Computed values

| compound | space group | system | functional | remark | result | experiment |
|---|---|---|---|---|---|---|
| CuRbCs4O2Te | P4/mmm, tetragonal | applied [110]–[001] shear of +2.25% | SevenNet-0 (machine-learned potential) | - | lowest zone-centre optic mode frequency (negative when imaginary) 30.02 cm-1 | - |
| ordered Si0.5Ge0.5 | R-3m, rhombohedral | -0.75% biaxial strain parallel to (0001) | WC | - | volume per atom 21.2 A^3/atom | - |
| KRbCsP | F-43m, cubic | - | LDA (VWN) | - | hole effective mass mh* harmonically averaged over directions 0.831 m_e | - |
| Pt5Mn | Cmmm, orthorhombic | - | LDA | doubtful: it includes the strain energy of another functional's geometry | formation energy from the elements -0.12 eV per atom | - |
| Sn2Ge4SiC | Fmm2 | +0.8% uniaxial strain along [001] | HSE06 | - | E(ε) − E(0) 0.473 meV/atom; σ_uniaxial (tensile > 0) 0.851 GPa | - |
| ZnCuAgSc | F-43m, cubic | - | r2SCAN | - | formation energy from the elements -0.21 eV per atom | - |
| NiInF6 | R-3, rhombohedral | - | PBEsol | - | total magnetic moment per atom 0.12 Bohr magnetons per atom | - |
| Ru3Zr2Hf | P4/mmm, tetragonal | - | PBEsol | - | average DOS within approximately ±0.2 eV of the Fermi level 0.288 states/eV per atom; G_VRH 90.70 GPa; VRH-averaged elastic modulus E 236.8 GPa; elastic constant C11 368.8 GPa; elastic constant C12 117.1 GPa; elastic constant C13 121.7 GPa | - |
| B20 RuGe | P2_13, cubic | uniaxially strained by -1% along [001] | r²SCAN0 | doubtful | theoretical smallest direct gap 1.427 eV | unstrained RuGe (B20 cubic, P213): band gap = 0.15 eV (ceramic, electrical resistivity) |
| Ag2SiS3 | Cmc2_1, orthorhombic | - | r2SCAN | - | CBM effective mass 0.24 m_e | - |
| ordered Ba0.5Sr0.5GaSn | P4mm, tetragonal | - | SevenNet-0 (machine-learned potential) | - | volume per atom 30.9 A^3/atom | - |
| Nb2TiSi2C5 | R3m, rhombohedral | keeping the HfNb2Si2C5 lattice | PBEsol | - | average DOS within approximately ±0.2 eV of the Fermi level 0.412 states/eV per atom | - |
| CdCu2SiS4 | Pc, monoclinic | - | PBEsol | - | bulk modulus B 83 GPa | - |
| ordered La2Te1.5Se0.5S | Pm, monoclinic | - | rVV10 | doubtful | CBM effective mass 0.57 m_e | - |
| Pt2IrTi | P4/mmm, tetragonal | - | r2SCAN | - | average DOS within approximately ±0.2 eV of the Fermi level 0.553 states/eV per atom; avg. Fermi velocity vF 4.126 10⁵ m/s; direction-averaged ωp 4.632 eV; Drude plasma frequency for light polarized in the basal plane 4.378 eV; Drude plasma energy ħω_p along the c axis 5.103 eV; ρ0λ averaged over transport directions 11.19 10⁻¹⁶ Ω m² | - |
| Sn3Ge4C | P3m1, trigonal | uniaxially strained by +1% along [0001] | PET-OMAD-S (machine-learned potential) | - | lowest zone-centre optic mode frequency (negative when imaginary) 27.58 cm-1 | - |
| AuNaS2 | C2/m, monoclinic | - | PET-OMAD-S (machine-learned potential) | without LO-TO splitting | top zone-centre optical mode 326 cm-1 | - |
| HfTiO4 | P21/m | - | DD-r²SCANH | - | theoretical band-gap energy 4.76 eV | HfTiO4 (orthorhombic, Pbcn): optical gap = 3.42 eV (film, annealed, indirect allowed transition, XPS Hf:Ti 0.38:0.62, optical absorption) |
| Ca2MgNBi | P4/mmm, tetragonal | - | r²SCAN0+SOC | - | volume per atom 21.0 A^3/atom | - |
| Zr2MoAg | P4/mmm | - | RPA@r²SCAN | - | formation energy from the elements -0.06 eV per atom | - |
| RaPdCl6 | R-3m | - | PET-MAD-S 1.6 (machine-learned potential) | without LO-TO splitting | top zone-centre optical mode 302 cm-1 | - |
| CdCu2SiSSe3 | Cm, monoclinic | uniaxially strained by +1.6% along [100], zero transverse strain | PBE0 | without LO-TO splitting | top zone-centre optical mode 470 cm-1 | - |
| AgNaF2 | P2_1/m, monoclinic | uniaxially strained by -1% along [100] | r2SCAN | - | unit-cell parameter a 4.634 Å; b lattice parameter 3.267 Å; cell length c 7.048 Å; crystal density 5.277 g cm⁻³; average nearest-neighbor distance ⟨dNN⟩ 2.287 Å; min. Ag–1NN distance 2.323 Å | - |
| AlCu3 | Pmm2, orthorhombic | - | r2SCAN | - | electrical resistivity at 300 K 4.5 μΩ-cm | - |
| In2YKI2Cl4 | P1, triclinic | - | BEEF-vdW | - | volume per atom 39.7 A^3/atom | - |
| Zn2NbHf | Fm-3m, cubic | - | r2SCAN | - | average DOS within approximately ±0.2 eV of the Fermi level 0.950 states/eV per atom; avg. Fermi velocity vF 2.633 10⁵ m/s; direction-averaged ωp 3.794 eV; ρ0λ averaged over transport directions 11.00 10⁻¹⁶ Ω m² | - |
| CaMgZn | I4mm | - | r2SCAN | - | average DOS within approximately ±0.2 eV of the Fermi level 0.452 states/eV per atom; avg. Fermi velocity vF 6.987 10⁵ m/s; direction-averaged ωp 5.733 eV; Drude plasma frequency for light polarized in the basal plane 5.735 eV; Drude plasma energy ħω_p along the c axis 5.729 eV; ρ0λ averaged over transport directions 13.13 10⁻¹⁶ Ω m² | - |
| LaTeF | P4/nmm, tetragonal | - | LDA | - | volume per atom 22.1 A^3/atom | - |
| FeCr3Mo2 | R-3m, rhombohedral | - | PBEsol | - | bulk modulus B 286 GPa | - |
| K3TeO3F3 | R3, rhombohedral | - | r2SCAN | - | crystal density 3.395 g cm⁻³; average nearest-neighbor distance ⟨dNN⟩ 2.145 Å; unit-cell parameter a 6.274 Å; average K-site bond length (first coordination sphere) 2.933 Å | - |
| rhombohedral lanthanum aluminium oxide | - | - | HISS | - | theoretical smallest direct gap 6.155 eV | band gap = 5.6 eV (single crystal, optical measurement) |
| WRuCu2 | I4/mmm | - | r2SCAN | - | bulk resistivity × MFP, basal plane 7.211 10⁻¹⁶ Ω m²; (ρλ)_c 19.88 10⁻¹⁶ Ω m² | - |